DFT results

According to PBE+U, Li2Ni3NbO8 (P63mc) has a largest spin moment on one atom of 1.400 μB.
According to LDA, cubic CsCl (Pm-3m) (biaxially strained by -4.5% in the (110) plane) has a density of 4.732 g/cm³, a mean distance to the nearest neighbour of 3.288 Å, a shortest distance from Cs to its first shell of neighbours of 3.288 Å, a longest distance from Cs to its first shell of neighbours of 3.465 Å and a strain normal to the (110) plane of 3.135 %. When unstrained CsCl (CsCl type, Pm-3m) is measured, the density is 3.988 g/cm³.
According to MACE-MPA-0 (machine-learned potential), cubic Fe3RhN (Pm-3m) (biaxially strained by -0.8% in the (111) plane) has a volume of 11.3 Å³/atom.
At the AM05 level, Ta2NbCrV2C4 (Pm) shows a volume of 11.1 Å³/atom.
According to PET-OMat-S+D3(BJ) (machine-learned potential), wurtzite ZnSe (P63mc) (+1.5% biaxial strain in the (0001) plane, other dimensions held) has an energy relative to the unstrained cell of 4.500 meV/atom and a mean in-plane stress, positive in tension of 2.058 GPa.
At the RPBE level, cubic CsPbBr3 (Pm-3m) shows a bulk modulus of 16 GPa. Experiment gives CsPbBr3 (orthorhombic perovskite, Pnma) a bulk modulus of 17.5 GPa (300 K, high-pressure synchrotron powder XRD).
At the PBE level, InNbO4 (P21/c) shows a formation energy of -2.12 eV/atom.
At the r2SCAN+D3(BJ) level, hexagonal GaTe (P63/mmc) shows a volume of 30.4 Å³/atom. In the lab, GaTe (C2/m) shows a volume of 29.94 Å³/atom (diffraction).